Calculated properties

compound	space group	observed	functional	result
Ni$_7$Ge$_4$	No. 44	-	r²SCAN, harmonic	minimum optical phonon frequency at q = 0 (r2SCAN, imaginary given as negative) 72 cm⁻¹; r2SCAN wavenumber of the highest optical mode at Γ excluding the non-analytical term 332 cm⁻¹; ω$_{min}$ at cell-doubling q-points (r2SCAN, negative if imaginary) 22 cm⁻¹; largest imaginary phonon frequency (r2SCAN, given as negative, 0 if none) 0 cm⁻¹; upper limit of the r2SCAN phonon spectrum 339 cm⁻¹; mode-averaged phonon frequency ω$_{avg}$ from the r2SCAN meta-GGA 176 cm⁻¹
Zn$_2$BaO$_3$	No. 36	-	r²SCAN, harmonic	minimum optical phonon frequency at q = 0 (r2SCAN, imaginary given as negative) 63 cm⁻¹; r2SCAN wavenumber of the highest optical mode at Γ excluding the non-analytical term 580 cm⁻¹; ω$_{min}$ at cell-doubling q-points (r2SCAN, negative if imaginary) -17 cm⁻¹; largest imaginary phonon frequency (r2SCAN, given as negative, 0 if none) -17 cm⁻¹; upper limit of the r2SCAN phonon spectrum 588 cm⁻¹
Rh$_3$La$_2$Si$_5$	No. 72	-	r²SCAN, harmonic	minimum optical phonon frequency at q = 0 (r2SCAN, imaginary given as negative) 78 cm⁻¹; r2SCAN wavenumber of the highest optical mode at Γ excluding the non-analytical term 369 cm⁻¹; ω$_{min}$ at cell-doubling q-points (r2SCAN, negative if imaginary) 57 cm⁻¹; largest imaginary phonon frequency (r2SCAN, given as negative, 0 if none) 0 cm⁻¹; upper limit of the r2SCAN phonon spectrum 369 cm⁻¹; mode-averaged phonon frequency ω$_{avg}$ from the r2SCAN meta-GGA 206 cm⁻¹
Sr3WO6	P21/c	-	r²SCAN, harmonic	minimum optical phonon frequency at q = 0 (r2SCAN, imaginary given as negative) 70 cm⁻¹; r2SCAN wavenumber of the highest optical mode at Γ excluding the non-analytical term 798 cm⁻¹; ω$_{min}$ at cell-doubling q-points (r2SCAN, negative if imaginary) 10 cm⁻¹; largest imaginary phonon frequency (r2SCAN, given as negative, 0 if none) 0 cm⁻¹; upper limit of the r2SCAN phonon spectrum 800 cm⁻¹; mode-averaged phonon frequency ω$_{avg}$ from the r2SCAN meta-GGA 300 cm⁻¹
monoclinic yttrium oxide	-	Y2O3 (Ia-3): highest zone-centre phonon = 592 cm⁻¹ (powder, Raman)	r²SCAN, harmonic	minimum optical phonon frequency at q = 0 (r2SCAN, imaginary given as negative) 92 cm⁻¹; r2SCAN wavenumber of the highest optical mode at Γ excluding the non-analytical term 612 cm⁻¹; ω$_{min}$ at cell-doubling q-points (r2SCAN, negative if imaginary) 51 cm⁻¹; largest imaginary phonon frequency (r2SCAN, given as negative, 0 if none) 0 cm⁻¹; upper limit of the r2SCAN phonon spectrum 644 cm⁻¹; mode-averaged phonon frequency ω$_{avg}$ from the r2SCAN meta-GGA 314 cm⁻¹
PtCa$_4$O$_6$	No. 167	-	r²SCAN, harmonic	minimum optical phonon frequency at q = 0 (r2SCAN, imaginary given as negative) 113 cm⁻¹; r2SCAN wavenumber of the highest optical mode at Γ excluding the non-analytical term 628 cm⁻¹; ω$_{min}$ at cell-doubling q-points (r2SCAN, negative if imaginary) 68 cm⁻¹; largest imaginary phonon frequency (r2SCAN, given as negative, 0 if none) 0 cm⁻¹; upper limit of the r2SCAN phonon spectrum 647 cm⁻¹; mode-averaged phonon frequency ω$_{avg}$ from the r2SCAN meta-GGA 316 cm⁻¹
NbTe$_3$	No. 63	-	r²SCAN+D4, harmonic	minimum optical phonon frequency at q = 0 (r2SCAN, imaginary given as negative) 59 cm⁻¹; r2SCAN wavenumber of the highest optical mode at Γ excluding the non-analytical term 228 cm⁻¹; ω$_{min}$ at cell-doubling q-points (r2SCAN, negative if imaginary) 20 cm⁻¹; largest imaginary phonon frequency (r2SCAN, given as negative, 0 if none) 0 cm⁻¹; upper limit of the r2SCAN phonon spectrum 231 cm⁻¹; mode-averaged phonon frequency ω$_{avg}$ from the r2SCAN meta-GGA 126 cm⁻¹
Zr2As3Se	P4mm	-	r²SCAN, harmonic	minimum optical phonon frequency at q = 0 (r2SCAN, imaginary given as negative) 104 cm⁻¹; r2SCAN wavenumber of the highest optical mode at Γ excluding the non-analytical term 235 cm⁻¹; ω$_{min}$ at cell-doubling q-points (r2SCAN, negative if imaginary) 55 cm⁻¹; largest imaginary phonon frequency (r2SCAN, given as negative, 0 if none) 0 cm⁻¹; upper limit of the r2SCAN phonon spectrum 235 cm⁻¹; mode-averaged phonon frequency ω$_{avg}$ from the r2SCAN meta-GGA 163 cm⁻¹
MgB	No. 166	-	r²SCAN+rVV10, harmonic	minimum optical phonon frequency at q = 0 (r2SCAN, imaginary given as negative) 204 cm⁻¹; r2SCAN wavenumber of the highest optical mode at Γ excluding the non-analytical term 636 cm⁻¹; ω$_{min}$ at cell-doubling q-points (r2SCAN, negative if imaginary) 64 cm⁻¹; largest imaginary phonon frequency (r2SCAN, given as negative, 0 if none) 0 cm⁻¹; upper limit of the r2SCAN phonon spectrum 860 cm⁻¹; mode-averaged phonon frequency ω$_{avg}$ from the r2SCAN meta-GGA 422 cm⁻¹
Sc$_2$GeO$_2$	No. 139	-	r²SCAN+rVV10, harmonic	minimum optical phonon frequency at q = 0 (r2SCAN, imaginary given as negative) 68 cm⁻¹; r2SCAN wavenumber of the highest optical mode at Γ excluding the non-analytical term 651 cm⁻¹; ω$_{min}$ at cell-doubling q-points (r2SCAN, negative if imaginary) -91 cm⁻¹; largest imaginary phonon frequency (r2SCAN, given as negative, 0 if none) -91 cm⁻¹; upper limit of the r2SCAN phonon spectrum 721 cm⁻¹
CuKTe$_2$	No. 129	-	r²SCAN+rVV10, harmonic	minimum optical phonon frequency at q = 0 (r2SCAN, imaginary given as negative) 23 cm⁻¹; r2SCAN wavenumber of the highest optical mode at Γ excluding the non-analytical term 162 cm⁻¹; ω$_{min}$ at cell-doubling q-points (r2SCAN, negative if imaginary) 15 cm⁻¹; largest imaginary phonon frequency (r2SCAN, given as negative, 0 if none) 0 cm⁻¹; upper limit of the r2SCAN phonon spectrum 162 cm⁻¹; mode-averaged phonon frequency ω$_{avg}$ from the r2SCAN meta-GGA 100 cm⁻¹
6H-strontium manganite	-	SrMnO3 (Pm-3m): highest zone-centre phonon = 508 cm⁻¹ (polycrystal, 95.8% dense, 80 K, Raman)	harmonic phonons (r²SCAN, with PBEsol+U's Born charges)	minimum optical phonon frequency at q = 0 (r2SCAN, imaginary given as negative) 31 cm⁻¹; r2SCAN wavenumber of the highest optical mode at Γ excluding the non-analytical term 815 cm⁻¹; ω$_{min}$ at cell-doubling q-points (r2SCAN, negative if imaginary) 29 cm⁻¹; largest imaginary phonon frequency (r2SCAN, given as negative, 0 if none) -17 cm⁻¹; upper limit of the r2SCAN phonon spectrum 815 cm⁻¹
half-Heusler ZrIrAs	F-43m	-	r²SCAN, harmonic	minimum optical phonon frequency at q = 0 (r2SCAN, imaginary given as negative) 169 cm⁻¹; r2SCAN wavenumber of the highest optical mode at Γ excluding the non-analytical term 220 cm⁻¹; ω$_{min}$ at cell-doubling q-points (r2SCAN, negative if imaginary) 87 cm⁻¹; largest imaginary phonon frequency (r2SCAN, given as negative, 0 if none) 0 cm⁻¹; upper limit of the r2SCAN phonon spectrum 258 cm⁻¹; mode-averaged phonon frequency ω$_{avg}$ from the r2SCAN meta-GGA 168 cm⁻¹
Bi$_2$WLu$_6$	No. 189	-	r²SCAN, harmonic	minimum optical phonon frequency at q = 0 (r2SCAN, imaginary given as negative) 67 cm⁻¹; r2SCAN wavenumber of the highest optical mode at Γ excluding the non-analytical term 171 cm⁻¹; ω$_{min}$ at cell-doubling q-points (r2SCAN, negative if imaginary) 35 cm⁻¹; largest imaginary phonon frequency (r2SCAN, given as negative, 0 if none) 0 cm⁻¹; upper limit of the r2SCAN phonon spectrum 183 cm⁻¹; mode-averaged phonon frequency ω$_{avg}$ from the r2SCAN meta-GGA 96 cm⁻¹
Sc3IrO6	R-3	-	r²SCAN, harmonic	minimum optical phonon frequency at q = 0 (r2SCAN, imaginary given as negative) 121 cm⁻¹; r2SCAN wavenumber of the highest optical mode at Γ excluding the non-analytical term 676 cm⁻¹; ω$_{min}$ at cell-doubling q-points (r2SCAN, negative if imaginary) 80 cm⁻¹; largest imaginary phonon frequency (r2SCAN, given as negative, 0 if none) 0 cm⁻¹; upper limit of the r2SCAN phonon spectrum 698 cm⁻¹; mode-averaged phonon frequency ω$_{avg}$ from the r2SCAN meta-GGA 372 cm⁻¹
Nb$_4$O$_5$	No. 65	-	r²SCAN, harmonic	minimum optical phonon frequency at q = 0 (r2SCAN, imaginary given as negative) 136 cm⁻¹; r2SCAN wavenumber of the highest optical mode at Γ excluding the non-analytical term 585 cm⁻¹; ω$_{min}$ at cell-doubling q-points (r2SCAN, negative if imaginary) 50 cm⁻¹; largest imaginary phonon frequency (r2SCAN, given as negative, 0 if none) 0 cm⁻¹; upper limit of the r2SCAN phonon spectrum 691 cm⁻¹; mode-averaged phonon frequency ω$_{avg}$ from the r2SCAN meta-GGA 338 cm⁻¹